Calculated properties

compound & case & theory & calculated minimum direct band gap [eV] & observed \\
\hline
LiZnN & (110) film, about 10 Å thick & HSE06@PBE & 1.487 & - \\
alpha-cadmium diphosphide & (010) facet, thickness t = 11.0 Å & r2SCAN+D4 & 1.092 & bulk CdP2 (P43212): band gap = 2.02 eV (single crystal, 293 K) \\